[r²SCAN] Mg2ZnO3 (magnesium zinc oxide) (P3m1): volume = 11.8 Å³/atom
[PBE+D3(BJ)] ordered W0.5Mo0.5S0.5Se1.5 (Pmn21), ε_biax = -1% in the (010) plane: volume = 18.9 Å³/atom
[Stillinger-Weber (force field)] hawleyite (CdS), ε_biax = +3% in the (111) plane: volume = 26.0 Å³/atom; vs experiment: unstrained CdS (F-43m): volume 24.81 Å³/atom (diffraction)
[WC] LaPt3Ga2 intermetallic (P6/mmm), ε_biax = +2% in the (0001) plane: volume = 18.6 Å³/atom
[PBEsol] rock-salt NZr (Fm-3m): volume = 11.8 Å³/atom; vs experiment: volume 11.99 Å³/atom (diffraction)
[r²SCAN] O3SeSn2 (R-3m): volume = 17.1 Å³/atom
[PET-OMat-S (machine-learned potential)] PtNiGeSi (Pm), +3% biaxial strain in the (001) plane: volume = 14.9 Å³/atom
[MACE-MPA-0 (machine-learned potential)] beta-HgS (F-43m): volume = 27.1 Å³/atom; vs experiment: volume 25.05 Å³/atom (diffraction)
[GFN1-xTB (tight binding)] ordered Ga0.75Al0.25N (P3m1): volume = 12.8 Å³/atom
[PET-OMat-S (machine-learned potential)] AgInCuSn intermetallic (Pm), at p = 2 GPa: volume = 20.3 Å³/atom
[GFN1-xTB (tight binding)] BP (P63/mmc), at p = 3 GPa: volume = 14.4 Å³/atom; vs experiment: BP (F-43m) at ambient pressure: volume 11.68 Å³/atom (diffraction)
[PBEsol] HLiS (Pmc21), -1% uniaxial deformation along [010]: volume = 15.1 Å³/atom; vs experiment: unstrained HLiS (Pmc21): volume 15.81 Å³/atom (diffraction)
[PET-OMat-S (machine-learned potential)] LaGaAs (I-4m2), -3% biaxial strain in the (100) plane: volume = 23.6 Å³/atom
[PBE] Pt2ZnCoO4 (platinum zinc cobalt oxide) (P2/m): volume = 11.2 Å³/atom
[CHGNet 0.3.0 (machine-learned potential)] Mn3Sn intermetallic (I4/mmm), ε_biax = +2.4% in the (001) plane (remark: doubtful: it relaxed to a cell whose proportions differ from the given one's by over 8%): volume = 15.8 Å³/atom; vs experiment: unstrained Mn3Sn (P63/mmc): volume 15.77 Å³/atom (diffraction)
[PET-MAD-S 1.6 (machine-learned potential)] ordered InP0.25As0.75 (Amm2): volume = 27.7 Å³/atom
[PBEsol] La2RhIn8 intermetallic (P4/mmm): volume = 24.4 Å³/atom; vs experiment: volume 24.77 Å³/atom (293 K, diffraction)
[LDA] ordered Mg0.4Hg0.6O (Imm2): volume = 14.3 Å³/atom
[PW91] ZnO (zinc oxide), ε_biax = -0.75% in the (0001) plane: volume = 12.1 Å³/atom; vs experiment: unstrained ZnO (P63mc): volume 11.90 Å³/atom (298 K, diffraction)
[CHGNet 0.3.0 (machine-learned potential)] ordered PbZr0.5Ti0.5O3 (R3m), ε_biax = +1.6% in the (0001) plane: volume = 14.3 Å³/atom
[PET-OMat-S (machine-learned potential)] GeSSe (P1): volume = 27.8 Å³/atom
[PET-MAD-S 1.6 (machine-learned potential)] Sr2HfSnO6 (strontium hafnium tin oxide) (P4/mmm): volume = 13.7 Å³/atom
[PBE] marcasite-type As2Os, ε_biax = +1% in the (010) plane: volume = 17.7 Å³/atom; vs experiment: unstrained As2Os (Pnnm): volume 16.82 Å³/atom (diffraction)
[CHGNet 0.3.0 (machine-learned potential)] BaCrSb2 (barium chromium antimonide) (I4/mmm), at p = 4.5 GPa: volume = 27.2 Å³/atom
[revPBE] cubic Ag2O: volume = 19.4 Å³/atom; vs experiment: volume 17.98 Å³/atom (diffraction)
[PET-MAD-S 1.6+D3(BJ) (machine-learned potential)] In2AlP3 (indium aluminum phosphide) (P3m1): volume = 23.6 Å³/atom
[r²SCAN] Hg2O (mercury oxide) (Pn-3m), at p = 0.5 GPa: volume = 23.1 Å³/atom
[PBEsol] 6H-SiC (P63mc), started as P63mc: volume = 10.3 Å³/atom; vs experiment: volume 10.36 Å³/atom (6-layer polytype, diffraction)
[PET-OMAD-S (machine-learned potential)] Ge5As3 (Pm-3m): volume = 19.1 Å³/atom
[MEAM (force field)] B2 AlNi, at p = 4 GPa: volume = 11.6 Å³/atom; vs experiment: AlNi (Pm-3m) at ambient pressure: volume 11.96 Å³/atom (diffraction)
[PET-MAD-S 1.6 (machine-learned potential)] As6Ga5Sb (P31m): volume = 24.7 Å³/atom
[PBE] Co2HfV2 (I4/mmm): volume = 14.6 Å³/atom